Task: estimate the PBEsol result for Sc8FeCu2 (space group C2/m).
Answer: unit-cell parameter a 15.50 Å, unit-cell edge length b 4.695 Å, c-axis lattice parameter 6.141 Å, density ρ 4.263 g/cm^3, mean distance to the closest neighbouring atom 2.574 Å and β (conventional cell) 109.0 deg

Q: What does r2SCAN give for ordered CoGa₀.₇₅Al₀.₂₅ (space group R3̄m) (at a pressure of 4.5 GPa)?
A: The unit-cell parameter a is 3.986 Å, the c-axis lattice parameter is 19.53 Å, the density ρ is 8.750 g/cm^3, the mean distance to the closest neighbouring atom is 2.430 Å, the minimum first-shell distance around Co is 2.421 Å and the distance from cobalt to the furthest atom in its first coordination sphere is 2.462 Å.

Experimentally, C14H16Cu2N8S4 (P-1) has a = 7.668, b = 8.251, c = 8.861 Å (100 K, X-ray diffraction, on the paper's own axes).
Task: estimate the r2SCAN+D3(BJ) result for C14H16Cu2N8S4 (space group P-1) (at 1 GPa).
Answer: unit-cell parameter a 7.024 Å, unit-cell edge length b 8.219 Å, c-axis lattice parameter 8.657 Å, density ρ 2.058 g/cm^3, mean distance to the closest neighbouring atom 1.224 Å and minimum first-shell distance around C 1.079 Å

Task: estimate the HSE06 result for BBe₂HO₃ (space group R3̄c) (+3% biaxial strain parallel to (0001)).
Answer: unit-cell parameter a 4.568 Å, c-axis lattice parameter 22.94 Å, density ρ 1.871 g/cm^3, mean distance to the closest neighbouring atom 1.416 Å, minimum first-shell distance around Be 1.456 Å and distance from beryllium to the furthest atom in its first coordination sphere 1.660 Å

Q: What does PBEsol give for MgSSeZn (space group Pm) (-1.6% biaxial strain parallel to (001))?
A: The unit-cell parameter a is 5.575 Å, the unit-cell edge length b is 3.916 Å, the c-axis lattice parameter is 8.087 Å, the density ρ is 3.776 g/cm^3, the mean distance to the closest neighbouring atom is 2.383 Å and the minimum first-shell distance around Mg is 2.422 Å.

Task: estimate the PBE+U result for Ni3PO7 (space group R3m).
Answer: unit-cell parameter a 8.126 Å and c-axis lattice parameter 6.746 Å

Q: What does r2SCAN give for Hf2Zr2CN3 (space group P3m1) (at 3 GPa)?
A: The unit-cell parameter a is 3.172 Å, the c-axis lattice parameter is 10.94 Å, the density ρ is 10.34 g/cm^3, the mean distance to the closest neighbouring atom is 2.263 Å, the minimum first-shell distance around Zr is 2.267 Å and the distance from zirconium to the furthest atom in its first coordination sphere is 2.338 Å.

Q: What does HSE06 give for Br₄PbTl₂ (space group C2/m) (uniaxial strain ε = -3.6% along [100])?
A: The unit-cell parameter a is 14.44 Å, the mean distance to the closest neighbouring atom is 3.117 Å, the minimum first-shell distance around Br is 3.002 Å and the distance from bromine to the furthest atom in its first coordination sphere is 3.698 Å.

Q: What does r2SCAN give for Au₈In (space group I4/mmm) (uniaxial strain ε = -2.25% along [110])?
A: The unit-cell parameter a is 8.733 Å, the c-axis lattice parameter is 4.232 Å, the density ρ is 17.41 g/cm^3, the mean distance to the closest neighbouring atom is 2.910 Å, the minimum first-shell distance around In is 2.912 Å and the distance from indium to the furthest atom in its first coordination sphere is 2.979 Å.

Task: estimate the r2SCAN result for Ge₂InTe₃ (space group Immm) (-1.5% biaxial strain parallel to (001)).
Answer: unit-cell parameter a 4.223 Å, unit-cell edge length b 5.917 Å, c-axis lattice parameter 13.19 Å, density ρ 6.478 g/cm^3, mean distance to the closest neighbouring atom 2.949 Å and minimum first-shell distance around Ge 2.944 Å

Task: estimate the HSE06+D3 result for FPS₃ (space group Pc) (+2.4% biaxial strain parallel to (100)).
Answer: unit-cell parameter a 5.959 Å, unit-cell edge length b 6.676 Å, c-axis lattice parameter 7.269 Å, density ρ 1.961 g/cm^3, mean distance to the closest neighbouring atom 1.816 Å and minimum first-shell distance around S 1.888 Å

Q: What does r2SCAN give for Al₂Mo₂Ti (space group P4/mbm) (-1.2% biaxial strain parallel to (110))?
A: The unit-cell parameter a is 6.737 Å, the c-axis lattice parameter is 3.351 Å, the density ρ is 6.416 g/cm^3, the mean distance to the closest neighbouring atom is 2.513 Å, the minimum first-shell distance around Al is 2.420 Å and the distance from aluminum to the furthest atom in its first coordination sphere is 2.665 Å.

Q: What does r2SCAN give for ordered In₀.₇₅Al₀.₂₅Sb (space group P4/mmm)?
A: The unit-cell parameter a is 4.253 Å, the c-axis lattice parameter is 12.02 Å, the density ρ is 6.555 g/cm^3 and the mean distance to the closest neighbouring atom is 2.925 Å.

Q: What does PBEsol give for Ir₄Mn₅ (space group I4/mmm) (remark: not the ground state; doubtful)?
A: The unit-cell parameter a is 7.919 Å, the c-axis lattice parameter is 3.669 Å, the density ρ is 15.06 g/cm^3, the mean distance to the closest neighbouring atom is 2.586 Å, the minimum first-shell distance around Ir is 2.589 Å and the distance from iridium to the furthest atom in its first coordination sphere is 2.655 Å.

In the lab, Ca2SnO4 (orthorhombic Pb2PtO4-type, Pbam) shows a = 5.75, b = 9.699, c = 3.266 Å (powder XRD, on the paper's own axes).
Task: estimate the HSE06 result for dicalcium stannate (Ca₂SnO₄) (space group Pbam) (+3% biaxial strain parallel to (001)).
Answer: unit-cell parameter a 5.919 Å, unit-cell edge length b 10.05 Å, c-axis lattice parameter 3.219 Å, density ρ 4.560 g/cm^3, mean distance to the closest neighbouring atom 2.174 Å and minimum first-shell distance around Ca 2.382 Å

Task: estimate the r2SCAN result for YSc2S3 (space group P-3m1) (-2% uniaxial strain along [11-20]).
Answer: unit-cell parameter a 3.756 Å, c-axis lattice parameter 9.312 Å, density ρ 4.065 g/cm^3, mean distance to the closest neighbouring atom 2.629 Å, minimum first-shell distance around S 2.605 Å and distance from sulfur to the furthest atom in its first coordination sphere 2.742 Å

Q: What does r2SCAN give for TaV2Si6 (space group C222) (at 2.5 GPa)?
A: The unit-cell parameter a is 4.632 Å, the unit-cell edge length b is 7.950 Å, the c-axis lattice parameter is 6.380 Å, the density ρ is 6.380 g/cm^3, the mean distance to the closest neighbouring atom is 2.478 Å and the minimum first-shell distance around Ta is 2.575 Å.

When TlPbI3 (Cmcm) is measured, a = 4.625, b = 14.885, c = 11.857 Å (diffraction, on the paper's own axes). When unstrained TlPbI3 (Cmcm) is measured, the density is 6.6 g/cm³ (measured density).
Q: What does r2SCAN give for TlPbI3 (space group Cmcm) (+1.2% biaxial strain in the (001) plane)?
A: The unit-cell parameter a is 4.718 Å, the unit-cell edge length b is 15.41 Å, the c-axis lattice parameter is 11.79 Å, the density ρ is 6.137 g/cm^3, the mean distance to the closest neighbouring atom is 3.292 Å and the minimum first-shell distance around Pb is 3.220 Å.

Experimentally, CsCoCl3 (P63/mmc) has a = 7.19, c = 6.03 Å (hexagonal, CsNiCl3 type).
Q: What does r2SCAN give for cesium trichlorocobaltate(II) (CsCoCl₃) (space group P6₃/mmc)?
A: The unit-cell parameter a is 7.249 Å, the c-axis lattice parameter is 5.978 Å, the density ρ is 3.639 g/cm^3, the mean distance to the closest neighbouring atom is 2.683 Å, the minimum first-shell distance around Co is 2.447 Å and the distance from cobalt to the furthest atom in its first coordination sphere is 2.447 Å.

Task: estimate the r2SCAN result for CoNiAs (space group F-43m).
Answer: unit-cell parameter a 5.370 Å, density ρ 8.261 g/cm^3 and mean distance to the closest neighbouring atom 2.325 Å

Measurements on unstrained FeNi (tetrataenite, P4/mmm) find a = 2.533, c = 3.582 Å (X-ray diffraction) and a density of 8.28 g/cm³.
Task: estimate the PBEsol result for L10 FeNi (space group P4/mmm) (+2.4% uniaxial strain along [001]).
Answer: unit-cell parameter a 2.451 Å, c-axis lattice parameter 3.609 Å, density ρ 8.773 g/cm^3, mean distance to the closest neighbouring atom 2.451 Å, minimum first-shell distance around Ni 2.451 Å and distance from nickel to the furthest atom in its first coordination sphere 2.502 Å

Q: What does r2SCAN give for Hg₂Mg₄STe₅ (space group P3m1)?
A: The unit-cell parameter a is 4.173 Å, the c-axis lattice parameter is 20.59 Å, the density ρ is 6.247 g/cm^3, the mean distance to the closest neighbouring atom is 2.908 Å, the minimum first-shell distance around Te is 2.940 Å and the distance from tellurium to the furthest atom in its first coordination sphere is 3.083 Å.

Task: estimate the r2SCAN result for LuPd3Au (space group P1).
Answer: unit-cell parameter a 4.108 Å, unit-cell edge length b 4.958 Å, c-axis lattice parameter 5.024 Å, density ρ 13.50 g/cm^3 and mean distance to the closest neighbouring atom 2.815 Å

Q: What does PBEsol give for FeH₃Na (space group P6₃/mmc) (moments aligned in the same direction)?
A: The unit-cell parameter a is 5.017 Å, the c-axis lattice parameter is 4.535 Å, the density ρ is 2.750 g/cm^3 and the mean distance to the closest neighbouring atom is 1.854 Å.

In experiments on CoN (F-43m), a = 4.297 Å (zincblende).
Task: estimate the r2SCAN result for zincblende cobalt mononitride.
Answer: unit-cell parameter a 4.220 Å, density ρ 6.448 g/cm^3, mean distance to the closest neighbouring atom 1.827 Å and shortest Co–X distance (X any atom) 1.827 Å

In the lab, MgTe (P63mc) shows a = 4.54, c = 7.39 Å (wurtzite, 298 K) and a density of 3.86 g/cm³ (wurtzite, calculated (X-ray) density).
Q: What does HSE06 give for wurtzite magnesium telluride?
A: The unit-cell parameter a is 4.573 Å, the c-axis lattice parameter is 7.441 Å, the density ρ is 3.744 g/cm^3, the mean distance to the closest neighbouring atom is 2.795 Å, the minimum first-shell distance around Te is 2.795 Å and the distance from tellurium to the furthest atom in its first coordination sphere is 2.801 Å.

Experiment gives unstrained AlMn (P4/mmm) a = 2.773, c = 3.608 Å (powder, synchrotron X-ray diffraction). Experiment gives unstrained AlMn (τ (L1_0), P4/mmm) a density of 5.2 g/cm³.
Q: What does PBEsol give for AlMn (space group P4/mmm) (-1.2% biaxial strain in the (001) plane) (remark: not the ground state)?
A: The unit-cell parameter a is 2.757 Å, the c-axis lattice parameter is 3.246 Å, the density ρ is 5.515 g/cm^3, the mean distance to the closest neighbouring atom is 2.536 Å, the minimum first-shell distance around Al is 2.536 Å and the distance from aluminum to the furthest atom in its first coordination sphere is 2.757 Å.

Q: What does r2SCAN give for Al₆TaV (space group Cmmm) (-2% biaxial strain parallel to (010))?
A: The unit-cell parameter a is 5.257 Å, the unit-cell edge length b is 16.17 Å, the c-axis lattice parameter is 8.213 Å, the density ρ is 5.619 g/cm^3, the mean distance to the closest neighbouring atom is 2.621 Å and the minimum first-shell distance around V is 2.629 Å.

In experiments on CF4 (C2/c), a = 8.435, b = 4.32, c = 8.48 Å (diffraction, on the paper's own axes).
Q: What does HSE06+D3 give for α-CF4 (space group C2/c) (at 4 GPa) (remark: doubtful: two programs disagree under rVV10)?
A: The unit-cell parameter a is 7.952 Å, the unit-cell edge length b is 3.931 Å, the c-axis lattice parameter is 7.963 Å and the volume strain εV is -21.70 %.

Experiment gives Co2FeGa (Fm-3m) at ambient pressure a = 5.751 Å (powder X-ray diffraction).
Q: What does PBEsol give for Heusler Co₂FeGa (at a pressure of 1.5 GPa)?
A: The unit-cell parameter a is 5.647 Å, the density ρ is 8.978 g/cm^3, the mean distance to the closest neighbouring atom is 2.445 Å, the minimum first-shell distance around Fe is 2.445 Å, the distance from iron to the furthest atom in its first coordination sphere is 2.445 Å and the volume strain εV is -0.673 %.

In experiments on HgCl2 (Pnma), a = 12.735, b = 5.963, c = 4.325 Å (diffraction, on the paper's own axes). In experiments on unstrained HgCl2 (orthorhombic, Pnma), the density is 5.6 g/cm³ (298 K).
Q: What does HSE06+D3 give for corrosive sublimate (HgCl₂) (space group Pnma) (+4.5% biaxial strain parallel to (100))?
A: The unit-cell parameter a is 12.60 Å, the c-axis lattice parameter is 4.627 Å, the density ρ is 4.793 g/cm^3, the mean distance to the closest neighbouring atom is 2.287 Å, the minimum first-shell distance around Hg is 2.285 Å and the distance from mercury to the furthest atom in its first coordination sphere is 2.290 Å.

Task: estimate the PBEsol result for NiRhTa₅V (space group Pmm2).
Answer: unit-cell parameter a 5.037 Å, unit-cell edge length b 5.054 Å, c-axis lattice parameter 4.957 Å, density ρ 14.70 g/cm^3 and mean distance to the closest neighbouring atom 2.567 Å